First-principles data

fcc palladium, -1% (001) biaxial strain | DFT (r2SCAN) | phonon-induced electrical resistivity parallel to the basal plane at 300 K 9.757 micro-ohm cm | ρc (phonon-limited, 300 K) 9.561 micro-ohm cm | electron-phonon coupling constant λ 0.408 | electronic mean free path ℓ at 300 K 7.605 nm [experimental value: unstrained Pd (Fm-3m): resistivity 10.73 μΩ cm (polycrystal, 298 K), resistivity 11 μΩ cm (293 K)]
silver subfluoride (Ag2F) (P-3m1, no. 164) | DFT (r2SCAN) | phonon-induced electrical resistivity parallel to the basal plane at 300 K 10.82 micro-ohm cm | ρc (phonon-limited, 300 K) 78.33 micro-ohm cm | electron-phonon coupling constant λ 0.290 | electronic mean free path ℓ at 300 K 15.97 nm [experimental value: resistivity 90.9 μΩ cm (in the basal plane, 295 K, conductivity, along metallic layers)]
AlB2-type scandium diboride | DFT (r2SCAN) | phonon-induced electrical resistivity parallel to the basal plane at 300 K 8.488 micro-ohm cm | ρc (phonon-limited, 300 K) 9.381 micro-ohm cm | electron-phonon coupling constant λ 0.320 | electronic mean free path ℓ at 300 K 13.45 nm [experimental value: resistivity 55 μΩ cm (293 K, approximate, read from a figure), resistivity 15 μΩ cm (295 K)]
LaRh2Si2 (I4/mmm, no. 139) | DFT (PBEsol) | phonon-induced electrical resistivity parallel to the basal plane at 300 K 37.27 micro-ohm cm | ρc (phonon-limited, 300 K) 18.41 micro-ohm cm | electron-phonon coupling constant λ 0.535 | electronic mean free path ℓ at 300 K 6.601 nm
AlB2-type vanadium diboride (P6/mmm, no. 191) | DFT (PBEsol) | phonon-induced electrical resistivity parallel to the basal plane at 300 K 8.452 micro-ohm cm | ρc (phonon-limited, 300 K) 6.316 micro-ohm cm | electron-phonon coupling constant λ 0.307 | electronic mean free path ℓ at 300 K 9.870 nm [experimental value: resistivity 13 μΩ cm (295 K, handbook value), resistivity 13 μΩ cm]
hcp zinc metal (P63/mmc, no. 194) | DFT (r2SCAN) | phonon-induced electrical resistivity parallel to the basal plane at 300 K 5.534 micro-ohm cm | ρc (phonon-limited, 300 K) 5.426 micro-ohm cm | electron-phonon coupling constant λ 0.379 | electronic mean free path ℓ at 300 K 18.70 nm [experimental value: resistivity 5.39 μΩ cm (in the basal plane, at 273 K, on a single crystal), resistivity 6.1 μΩ cm (hexagonal, single crystal, along c, 298 K), electron–phonon coupling constant 0.38 (by McMillan's formula, from Tc and Debye temperature, mu* = 0.1)]
Ti2InC MAX phase, at 5 GPa | DFT (PBEsol) | phonon-induced electrical resistivity parallel to the basal plane at 300 K 7.865 micro-ohm cm | ρc (phonon-limited, 300 K) 35.68 micro-ohm cm | electron-phonon coupling constant λ 0.124 | electronic mean free path ℓ at 300 K 19.50 nm [experimental value: Ti2InC (P63/mmc) at ambient pressure: resistivity 20 μΩ cm (polycrystal, 295 K)]
Cu (Fm-3m), +2.25% biaxial strain in the (001) plane, other dimensions held | DFT (r2SCAN) | phonon-induced electrical resistivity parallel to the basal plane at 300 K 1.951 micro-ohm cm | ρc (phonon-limited, 300 K) 1.961 micro-ohm cm | electron-phonon coupling constant λ 0.140 | electronic mean free path ℓ at 300 K 35.74 nm [experimental value: unstrained Cu (Fm-3m): resistivity 1.72 μΩ cm (bulk), electron–phonon coupling constant 0.08 (femtosecond pump-probe reflectivity); unstrained Cu (fcc, Fm-3m): resistivity 1.7 μΩ cm (293 K)]
α-titanium | DFT (PBEsol) | phonon-induced electrical resistivity parallel to the basal plane at 300 K 51.44 micro-ohm cm | ρc (phonon-limited, 300 K) 49.49 micro-ohm cm | electron-phonon coupling constant λ 0.630 | electronic mean free path ℓ at 300 K 2.576 nm [experimental value: resistivity 45.35 μΩ cm (single crystal, in the basal plane, 273 K), resistivity 48 μΩ cm (single crystal, along c, 273 K), electron–phonon coupling constant 0.38 (by McMillan's formula, from Tc and Debye temperature, mu* = 0.13)]
B1 lutetium monosulfide, +1.5% biaxial strain in (001), no Poisson relaxation | DFT (r2SCAN) | phonon-induced electrical resistivity parallel to the basal plane at 300 K 42.79 micro-ohm cm | ρc (phonon-limited, 300 K) 35.60 micro-ohm cm | electron-phonon coupling constant λ 1.235 | electronic mean free path ℓ at 300 K 2.496 nm
MgPd3 (I4/mmm, no. 139) | DFT (PBEsol) | phonon-induced electrical resistivity parallel to the basal plane at 300 K 12.07 micro-ohm cm | ρc (phonon-limited, 300 K) 14.30 micro-ohm cm | electron-phonon coupling constant λ 0.161 | electronic mean free path ℓ at 300 K 17.25 nm
gamma-vanadium dihydride (Fm-3m, no. 225), -0.5% (001) biaxial strain | DFT (PBEsol) | phonon-induced electrical resistivity parallel to the basal plane at 300 K 12.08 micro-ohm cm | ρc (phonon-limited, 300 K) 11.46 micro-ohm cm | electron-phonon coupling constant λ 0.307 | electronic mean free path ℓ at 300 K 6.066 nm
TiNbC2 (P4/mmm, no. 123) | DFT (PBEsol) | phonon-induced electrical resistivity parallel to the basal plane at 300 K 16.51 micro-ohm cm | ρc (phonon-limited, 300 K) 15.00 micro-ohm cm | electron-phonon coupling constant λ 0.521 | electronic mean free path ℓ at 300 K 6.367 nm
rocksalt zirconium mononitride (Fm-3m, no. 225), -2.25% (001) biaxial strain | DFT (r2SCAN) | phonon-induced electrical resistivity parallel to the basal plane at 300 K 11.44 micro-ohm cm | ρc (phonon-limited, 300 K) 16.62 micro-ohm cm | electron-phonon coupling constant λ 0.820 | electronic mean free path ℓ at 300 K 5.345 nm [experimental value: unstrained ZrN (Fm-3m): electron–phonon coupling constant 0.627 (by McMillan's formula from the critical temperature); unstrained ZrN (NaCl type, Fm-3m): resistivity 14 μΩ cm; unstrained ZrN (cubic (A1), Fm-3m): resistivity 13.6 μΩ cm]
B2 ScRu (Pm-3m), -1% biaxial strain in the (001) plane | DFT (PBEsol) (remark: doubtful: the k-mesh, or the interpolation on it, may be too coarse) | phonon-induced electrical resistivity parallel to the basal plane at 300 K 7.907 micro-ohm cm | ρc (phonon-limited, 300 K) 7.392 micro-ohm cm | electron-phonon coupling constant λ 0.430 | electronic mean free path ℓ at 300 K 9.527 nm
hexagonal tantalum diboride | DFT (r2SCAN) | phonon-induced electrical resistivity parallel to the basal plane at 300 K 11.60 micro-ohm cm | ρc (phonon-limited, 300 K) 11.52 micro-ohm cm | electron-phonon coupling constant λ 1.105 | electronic mean free path ℓ at 300 K 5.633 nm [experimental value: resistivity 14 μΩ cm (295 K, handbook value), resistivity 14 μΩ cm]
ScTiN2 (P4/nmm, no. 129), 2/2 SL | DFT (r2SCAN) | phonon-induced electrical resistivity parallel to the basal plane at 300 K 45.29 micro-ohm cm | ρc (phonon-limited, 300 K) 185.1 micro-ohm cm | electron-phonon coupling constant λ 0.834 | electronic mean free path ℓ at 300 K 3.291 nm
ZrTa2C3 (I4/mmm, no. 139) | DFT (PBEsol) | phonon-induced electrical resistivity parallel to the basal plane at 300 K 21.05 micro-ohm cm | ρc (phonon-limited, 300 K) 15.95 micro-ohm cm | electron-phonon coupling constant λ 0.687 | electronic mean free path ℓ at 300 K 5.024 nm
LiAlSi (P4/nmm, no. 129) | DFT (PBEsol) (remark: doubtful) | phonon-induced electrical resistivity parallel to the basal plane at 300 K 60.02 micro-ohm cm | electron-phonon coupling constant λ 0.371 | electronic mean free path ℓ at 300 K 6.381 nm
γ-molybdenum monocarbide (P-6m2, no. 187) | DFT (r2SCAN) | phonon-induced electrical resistivity parallel to the basal plane at 300 K 7.834 micro-ohm cm | ρc (phonon-limited, 300 K) 10.10 micro-ohm cm | electron-phonon coupling constant λ 0.182 | electronic mean free path ℓ at 300 K 22.64 nm [experimental value: MoC (hexagonal): resistivity 50 μΩ cm; MoC (phase not stated): electron–phonon coupling constant 0.67]
Nb2CGa (P63/mmc, no. 194), at the lattice parameters of Nb2CP | DFT (PBEsol) | phonon-induced electrical resistivity parallel to the basal plane at 300 K 19.36 micro-ohm cm | ρc (phonon-limited, 300 K) 16.45 micro-ohm cm | electron-phonon coupling constant λ 0.301 | electronic mean free path ℓ at 300 K 8.323 nm
fcc iridium, +3% biaxial strain in (001), no Poisson relaxation | DFT (r2SCAN) | phonon-induced electrical resistivity parallel to the basal plane at 300 K 6.844 micro-ohm cm | ρc (phonon-limited, 300 K) 7.098 micro-ohm cm | electron-phonon coupling constant λ 0.551 | electronic mean free path ℓ at 300 K 6.020 nm [experimental value: unstrained Ir (Fm-3m): resistivity 4.71 μΩ cm (wrought metal), electron–phonon coupling constant 0.34 (by McMillan's formula, from Tc and Debye temperature with mu* = 0.13); unstrained Ir (fcc, Fm-3m): resistivity 5.3 μΩ cm (273 K)]
TiMoN2 (P-6m2, no. 187) | DFT (r2SCAN) (remark: doubtful) | phonon-induced electrical resistivity parallel to the basal plane at 300 K 33.27 micro-ohm cm | ρc (phonon-limited, 300 K) 95.98 micro-ohm cm | electron-phonon coupling constant λ 0.173 | electronic mean free path ℓ at 300 K 8.251 nm
Nb2CIn MAX phase | DFT (PBEsol) | phonon-induced electrical resistivity parallel to the basal plane at 300 K 17.58 micro-ohm cm | ρc (phonon-limited, 300 K) 32.45 micro-ohm cm | electron-phonon coupling constant λ 0.328 | electronic mean free path ℓ at 300 K 7.490 nm
Mo (Im-3m), +2% uniaxial strain along [111] | DFT (r2SCAN) | phonon-induced electrical resistivity parallel to the basal plane at 300 K 5.526 micro-ohm cm | ρc (phonon-limited, 300 K) 5.554 micro-ohm cm | electron-phonon coupling constant λ 0.424 | electronic mean free path ℓ at 300 K 12.99 nm [experimental value: unstrained Mo (Im-3m): resistivity 5.2 μΩ cm (293 K); unstrained Mo (bcc, Im-3m): resistivity 5.2 μΩ cm (273 K), electron–phonon coupling constant 0.41]
TiRu2Ga (P4/mmm, no. 123), at the lattice parameters of TiRu2Al | DFT (PBEsol) | phonon-induced electrical resistivity parallel to the basal plane at 300 K 15.97 micro-ohm cm | ρc (phonon-limited, 300 K) 9.763 micro-ohm cm | electron-phonon coupling constant λ 0.299 | electronic mean free path ℓ at 300 K 8.881 nm
Ta2Si (ditantalum silicide) (I4/mcm, no. 140), at 16 GPa | DFT (PBEsol) | phonon-induced electrical resistivity parallel to the basal plane at 300 K 39.94 micro-ohm cm | ρc (phonon-limited, 300 K) 22.56 micro-ohm cm | electronic mean free path ℓ at 300 K 6.085 nm [experimental value: Ta2Si (C16, I4/mcm) at ambient pressure: resistivity 124 μΩ cm]
HfZrC2 (P4/mmm, no. 123), at the lattice parameters of HfTaC2 | DFT (PBEsol) | phonon-induced electrical resistivity parallel to the basal plane at 300 K 11.05 micro-ohm cm | ρc (phonon-limited, 300 K) 10.75 micro-ohm cm | electron-phonon coupling constant λ 0.145 | electronic mean free path ℓ at 300 K 30.96 nm
AlMoC2 (P-6m2, no. 187) | DFT (r2SCAN) | phonon-induced electrical resistivity parallel to the basal plane at 300 K 10.48 micro-ohm cm | ρc (phonon-limited, 300 K) 11.69 micro-ohm cm | electronic mean free path ℓ at 300 K 14.98 nm
NaTiS2 (R-3m) | DFT (PBEsol) (remark: doubtful) | phonon-induced electrical resistivity parallel to the basal plane at 300 K 112.5 micro-ohm cm | ρc (phonon-limited, 300 K) 1049 micro-ohm cm | electron-phonon coupling constant λ 1.055 | electronic mean free path ℓ at 300 K 1.179 nm
NbZrN2 (P-6m2, no. 187) | DFT (r2SCAN) | phonon-induced electrical resistivity parallel to the basal plane at 300 K 46.91 micro-ohm cm | ρc (phonon-limited, 300 K) 21.77 micro-ohm cm | electron-phonon coupling constant λ 0.568 | electronic mean free path ℓ at 300 K 4.522 nm
SnCu2Sb (P-6m2) | DFT (r2SCAN) | phonon-induced electrical resistivity parallel to the basal plane at 300 K 9.358 micro-ohm cm | ρc (phonon-limited, 300 K) 12.83 micro-ohm cm | electron-phonon coupling constant λ 0.448 | electronic mean free path ℓ at 300 K 10.55 nm